First-principles data

GAM gives Nb2AuC (R-3m) (remark: without LO-TO splitting) an ω_max(Γ) of 625 1/cm.
r2SCAN meta-GGA predicts that Sr₃Ti₂ZrO₉ (P3̄m1, No. 164) ((0001) in-plane biaxial strain of -2.4%) (remark: without LO-TO splitting) has an ω_max(Γ) of 893 1/cm.
r2SCAN meta-GGA gives LiNaCl₂ (I4̄2d, No. 122) (remark: without LO-TO splitting) an ω_max(Γ) of 348 1/cm.
DFT (PBEsol) predicts that Na₂SrGeCl₆ (R3, No. 146) (remark: without LO-TO splitting) has an ω_max(Γ) of 233 1/cm.
DFT (PBEsol) gives MgTiCu4 (F-43m) (on the lattice of MgHfCu4) (remark: without LO-TO splitting) an ω_max(Γ) of 319 1/cm.
In the lab, unstrained CdSe (zincblende, F-43m) shows a zone-centre TO phonon of 169 cm⁻¹ (300 K). DFT (PBEsol) predicts that sphalerite-type cadmium selenide (uniaxial strain ε = -2.4% along [111]) (remark: without LO-TO splitting) has an ω_max(Γ) of 171 1/cm.
DFT (PBEsol) predicts that BeCd₄Te₅ (I4̄, No. 82) (pressurized to 2 GPa) (remark: without LO-TO splitting) has an ω_max(Γ) of 454 1/cm.
PET-OMAD-S (machine-learned potential) predicts that Y₂ScAlN₄ (R3m, No. 160) (remark: without LO-TO splitting) has an ω_max(Γ) of 647 1/cm.
r2SCAN meta-GGA predicts that BaLa₂Ga₃ (P4/mmm, No. 123) (remark: without LO-TO splitting) has an ω_max(Γ) of 123 1/cm.
DFT (PBEsol) predicts that Al₅AsSb₄ (R3m, No. 160) (pressurized to 1.5 GPa) (remark: without LO-TO splitting) has an ω_max(Γ) of 362 1/cm.
DFT (PBEsol) predicts that KAuGe2 (P4/mmm) (remark: without LO-TO splitting) has an ω_max(Γ) of 427 1/cm.
PET-OMat-S+D3(BJ) (machine-learned potential) predicts that AgHg₂GaSe₄ (I4̄2m, No. 121) (remark: without LO-TO splitting) has an ω_max(Γ) of 232 1/cm.
DFT (PBEsol) predicts that MgAgCl₃ (R3̄, No. 148) (remark: without LO-TO splitting) has an ω_max(Γ) of 293 1/cm.
DFT (PBEsol) gives BaAgZn₂Ga (Imm2, No. 44) (remark: without LO-TO splitting) an ω_max(Γ) of 177 1/cm.
optB88-vdW predicts that AlInS2 (R-3m) (remark: without LO-TO splitting) has an ω_max(Γ) of 382 1/cm.
r2SCAN meta-GGA gives Mg₃Cd₂ZnS₆ (P3m1, No. 156) (remark: without LO-TO splitting) an ω_max(Γ) of 397 1/cm.
r2SCAN meta-GGA predicts that NbRuCuAl (F-43m) (remark: without LO-TO splitting) has an ω_max(Γ) of 287 1/cm.
PET-OMAD-S (machine-learned potential) predicts that MoNbAl₂ (P4/mmm, No. 123) (remark: without LO-TO splitting) has an ω_max(Γ) of 331 1/cm.
optPBE-vdW predicts that Sn₂STeSe₂ (Cm, No. 8) (remark: without LO-TO splitting) has an ω_max(Γ) of 322 1/cm.
BEEF-vdW gives Cu₂CdGeSSe₃ (Cm, No. 8) (remark: without LO-TO splitting) an ω_max(Γ) of 308 1/cm.
HSE06 hybrid DFT predicts that SrZnWO5 (C2/c) (remark: without LO-TO splitting) has an ω_max(Γ) of 942 1/cm.
DFT (PBEsol) gives Hf3TiIn (Imm2) (+1% uniaxial strain along [100]) (remark: without LO-TO splitting) an ω_max(Γ) of 215 1/cm.
DFT (PBEsol) predicts that InAl2NSb2 (Cm) (on the lattice of InGa2NSb2) (remark: without LO-TO splitting) has an ω_max(Γ) of 630 1/cm.
PET-OMAD-S (machine-learned potential) predicts that LaPdGaSn (R3m, No. 160) (remark: without LO-TO splitting) has an ω_max(Γ) of 187 1/cm.
HSE06 hybrid DFT gives h-TiAl₂ (+6.75% [100]/[001] shear strain) (remark: without LO-TO splitting) an ω_max(Γ) of 394 1/cm.
r2SCAN meta-GGA predicts that BaCu₂O₂ (I4₁/amd, No. 141) (+1.5% [100]/[001] shear strain) (remark: without LO-TO splitting) has an ω_max(Γ) of 612 1/cm.
DFT (PBEsol) gives TiNbVW (F4̄3m, No. 216) (pressurized to 4.5 GPa) (remark: without LO-TO splitting) an ω_max(Γ) of 251 1/cm.
HSE06 hybrid DFT gives TiPd2 (I4/mmm) (-3% uniaxial strain along [001]) (remark: without LO-TO splitting) an ω_max(Γ) of 224 1/cm.
r2SCAN meta-GGA predicts that Cu3Au-type PtNi₃ ((110) in-plane biaxial strain of -1%) (remark: without LO-TO splitting) has an ω_max(Γ) of 274 1/cm.
Experiment gives unstrained Gd2O3 (Ia-3) a highest zone-centre phonon of 569 cm⁻¹ (powder, Raman). MACE-MPA-0 (machine-learned potential) gives hexagonal gadolinia (+3.38% [11̄00]/[0001] shear strain) (remark: without LO-TO splitting) an ω_max(Γ) of 460 1/cm.
DFT-LDA gives AgIn₂PSe₂ (I4̄m2, No. 119) ((001) in-plane biaxial strain of +1%) (remark: without LO-TO splitting) an ω_max(Γ) of 316 1/cm.
r2SCAN meta-GGA gives C54 titanium digermanide (Fddd, No. 70) ((100) in-plane biaxial strain of +2%) (remark: without LO-TO splitting) an ω_max(Γ) of 282 1/cm.